- Cd2ZnS2Se [Imm2], -0.8% biaxial strain in the (010) plane: PBEsol volume 23.6 Å3/atom
- trigonal LaYO<sub>3</sub> [P3m1, trigonal], -1% biaxial strain in the (10-10) plane: SevenNet-l3i5+D3(BJ) (machine-learned potential) volume 14.9 Å3/atom
- cubic RhGe [F-43m, cubic]: PBE volume 20.9 Å3/atom; vs expt.: RhGe (Pnma): volume 15.01 Å³/atom (diffraction)
- trigonal Hf<sub>2</sub>WMo<sub>3</sub>N<sub>6</sub> [P3m1, trigonal], at 2 GPa: PET-MAD-S 1.6 (machine-learned potential) volume 10.6 Å3/atom
- monoclinic ZrHf<sub>3</sub>Si<sub>4</sub> [Pm, monoclinic], at 2 GPa: LDA volume 16.3 Å3/atom
- zinc-blende AlP [F-43m], -4.5% uniaxial strain along [110]: RPBE volume 20.7 Å3/atom
- Ni2Cu3Ag3 [P-6m2]: PBE volume 14.8 Å3/atom
- tetragonal Sr<sub>2</sub>NbTiO<sub>6</sub> [P4/mmm, tetragonal]: r2SCAN volume 12.6 Å3/atom
- monoclinic As<sub>4</sub>S<sub>3</sub>Se<sub>3</sub> [Cm, monoclinic], -2.25% biaxial strain in the (100) plane: MACE-MPA-0+D3(BJ) (machine-learned potential) volume 22.5 Å3/atom
- monoclinic Cu<sub>2</sub>BiS<sub>3</sub> [P2<sub>1</sub>/c, monoclinic], -0.75% uniaxial strain along [100]: PBEsol volume 20.9 Å3/atom
- orthorhombic Fe<sub>3</sub>CoPt<sub>4</sub>Ni<sub>4</sub> [Pmm2, orthorhombic], +2% uniaxial strain along [100]: EAM (force field) volume 12.0 Å3/atom
- tetragonal Ga<sub>4</sub>P<sub>3</sub>As [P-4m2, tetragonal], -2.4% biaxial strain in the (001) plane: PBE+D3 volume 20.9 Å3/atom
- cubic SnO<sub>2</sub> [Fd-3m, cubic]: r2SCAN+D3(BJ) volume 28.3 Å3/atom; vs expt.: SnO2 (P42/mnm): volume 11.91 Å³/atom (diffraction)
- face-centered cubic Pt: r2SCAN volume 15.4 Å3/atom; vs expt.: volume 15.09 Å³/atom (diffraction)
- paramelaconite (Cu<sub>4</sub>O<sub>3</sub>), +2.4% biaxial strain in the (001) plane: MACE-MPA-0 (machine-learned potential) volume 12.6 Å3/atom; vs expt.: unstrained Cu4O3 (I41/amd): volume 12.09 Å³/atom (diffraction)
- orthorhombic Pb<sub>2</sub>AsTaO<sub>6</sub> [Amm2, orthorhombic], +2% uniaxial strain along [001]: PET-OMAD-S (machine-learned potential) volume 14.8 Å3/atom
- ε-TaN [P-62m, hexagonal], +1% biaxial strain in the (0001) plane: PBEsol volume 11.4 Å3/atom; vs expt.: unstrained TaN (P-62m): volume 11.34 Å³/atom (diffraction)
- trigonal Pb<sub>3</sub>S<sub>2</sub>Te [P-3m1, trigonal]: PET-MAD-S 1.6 (machine-learned potential) volume 29.4 Å3/atom
- C49 TiSi<sub>2</sub> [Cmcm, orthorhombic]: PET-OMat-S (machine-learned potential) volume 14.4 Å3/atom; vs expt.: TiSi2 (Fddd): volume 14.14 Å³/atom (diffraction)
- perovskite CaTiO<sub>3</sub> [Pnma, orthorhombic], -1% biaxial strain in the (001) plane: PBEsol volume 10.9 Å3/atom; vs expt.: unstrained CaTiO3 (Pnma): volume 11.17 Å³/atom (diffraction)
- monoclinic Pb<sub>4</sub>GeSn<sub>3</sub> [P2, monoclinic]: r2SCAN volume 36.8 Å3/atom
- tetragonal Na<sub>2</sub>ClF [P4/mmm, tetragonal]: PET-MAD-S 1.6 (machine-learned potential) volume 17.9 Å3/atom
- jadeite (NaAlSi<sub>2</sub>O<sub>6</sub>), -0.75% biaxial strain in the (001) plane: r2SCAN volume 9.9 Å3/atom; vs expt.: unstrained NaAlSi2O6 (C2/c): volume 10.02 Å³/atom (83 K, diffraction)
- zinc-blende SiGe [F-43m, cubic], +0.8% biaxial strain in the (001) plane: optB88-vdW volume 22.4 Å3/atom